DFT results

Within HSE, Ta4Ru3RhGa2Al2 (space group Imm2) is found to have a theoretical band gap of 0.0 eV.
Within GGA-PBEsol, the Be2CdSe3 (010) surface (space group Fdd2, #43) (11.6 Å thick) is found to have a theoretical band gap of 2.4 eV.
Within HSE, half-Heusler TiNiSb is found to have a theoretical band gap of 0.0 eV.
Within HSE, the (001) surface of Rh2AsSb (space group P21/c) (5.8 Å film) is found to have a theoretical band gap of 0.0 eV.
SnGe5Se12 (space group C2, #5) was studied in WC, where its theoretical band gap equals 1.5 eV.
Within rMS-RPBEl, Pt8Ag (space group P-31m) is found to have a theoretical band gap of 0.0 eV.
the BaCuSn2 (001) surface (space group Cmcm, #63) (9.2 Å thick) was studied in vdW-DF-C09, where its theoretical band gap equals 0.0 eV.
V6AlSn (space group Pm-3, #200) was studied in GGA-PBEsol, where its theoretical band gap equals 0.0 eV.
the YRuO4 (001) surface (space group P2_1/c, #14) (10.8 Å thick) was studied in HSE, where its theoretical band gap equals 0.0 eV.
Within HISS, V4O2HF7 (space group P1, #1) is found to have a theoretical band gap of 4.0 eV.
the ordered In0.2Ga0.6Al0.2Sb (010) surface (space group Cm, #8) (6.6 Å thick) was studied in GGA-PBEsol (remark: doubtful: the gap is so narrow that the bands may be crossed or inverted), where its theoretical band gap equals 0.0 eV.
Within r2SCAN+SOC, the Mg3La3Ir2Au (10-10) surface (space group P-62m, #189) (19.6 Å thick) is found to have a theoretical band gap of 0.0 eV.
A (101) thin film of CuInSn (~11 Å thick ({111} of the parent cubic lattice), outermost In replaced by Pd) was studied in HSE, where its theoretical band gap equals 0.0 eV.
Within LDA, the (11-20) surface of CaZrP2 (space group R3m) (9.4 Å film) is found to have a theoretical band gap of 0.0 eV.
the V3Cr2Ru (101) surface (space group P4/mmm, #123) (11.0 Å thick) was studied in LDA, where its theoretical band gap equals 0.0 eV.
MgZr5ScSn (space group Amm2, #38) was studied in HISS, where its theoretical band gap equals 0.0 eV.
Within HSEsol, BaMg2AgSi (space group I4mm, #107) is found to have a theoretical band gap of 0.0 eV.
Zr3NiLiCuAl3 (space group P-62c, #190) was studied in TASK, where its theoretical band gap equals 0.0 eV.
YNiGa2 (space group Cmcm) was studied in HSE, where its theoretical band gap equals 0.0 eV.
As measured, bulk ZnTe (cubic, F-43m) has a band gap of 2.2 eV (298 K). A (010)-oriented surface of zinc telluride (ZnTe) (space group Pmmn, #59) (13.2 Å thick) was studied in HSEsol, where its theoretical band gap equals 2.4 eV.
the Zr3ZnIn2 (110) surface (space group P4/mmm, #123) (6.5 Å thick) was studied in LDA, where its theoretical band gap equals 0.0 eV.
In experiments on EuFeO3 (Pnma), the band gap is 2.5 eV (film, spectroscopic ellipsometry). Within HSE, EuFeO3 (space group Pnma, #62) (remark: not the ground state; doubtful: the run may have ended in a false, metastable or unconverged electronic or spin state) is found to have a theoretical band gap of 0.0 eV.
Within WC, the RhPd5 (010) surface (space group Cmmm, #65) (17.4 Å thick) is found to have a theoretical band gap of 0.0 eV.
The (010) surface of Zr2Ti3Si4 (space group P21/c) (10.2 Å film) was studied in r²SCAN, where its theoretical band gap equals 0.0 eV.